First-principles data

Within PBEsol, Fe2ZnSn4 (#166) (remark: not the ground state) is found to have a computed band gap of 0.00 eV.

Pb2Ti2O5 (#123) was studied in PBEsol, where its computed band gap equals 0.00 eV.

Within HSE06, ZrNbSe2Te2 (P-3m1) is found to have a computed band gap of 0.00 eV.

Ru4CoIr7 (#5) (-3.6% axial strain along [010] at fixed cross-section) was studied in r²SCAN+rVV10+SOC, where its electronic density of states near the Fermi level (within about 0.4 eV) equals 0.906 states/eV per atom.

Within PBEsol+DMFT, InCoF6 (#148) is found to have a maximum dynamically screened moment of a d shell in the paramagnetic state of 3.813 μ_B and a largest instantaneous d-shell moment m_inst of 3.835 μ_B.

Within PET-OMat-S (machine-learned potential), niobium diarsenide (#12) ((001) plane strained biaxially by -1.2%) is found to have a V/N of 18.3 Å3/atom. When unstrained NbAs2 (C2/m) is measured, the volume is 18.01 Å³/atom (295 K, diffraction).

Na3AuTe2 (#214) (uniaxial strain ε = +3.6% along [111]) was studied in DD-r²SCANH, where its computed band gap equals 3.52 eV.

Ga5Al3Se5S3 (P3m1) (at 1.5 GPa) was studied in HSE12, where its computed band gap equals 1.77 eV.

Within WC, MgAl2Se4 (#111) (P222-ordered) is found to have a computed band gap of 1.95 eV.

W2SSe2Te (P3m1) (+1.6% biaxial strain in the (0001) plane, other dimensions held) was studied in HSEsol, where its computed band gap equals 0.78 eV.

Within HSE06, Ni4BiSn2Sb (I4/mmm) is found to have a formation energy from the elements of 0.08 eV/atom.

CeLaCd3Pb3 (#115) ((100) plane strained biaxially by -2.4%) was studied in PBEsol, where its V/N equals 25.3 Å3/atom.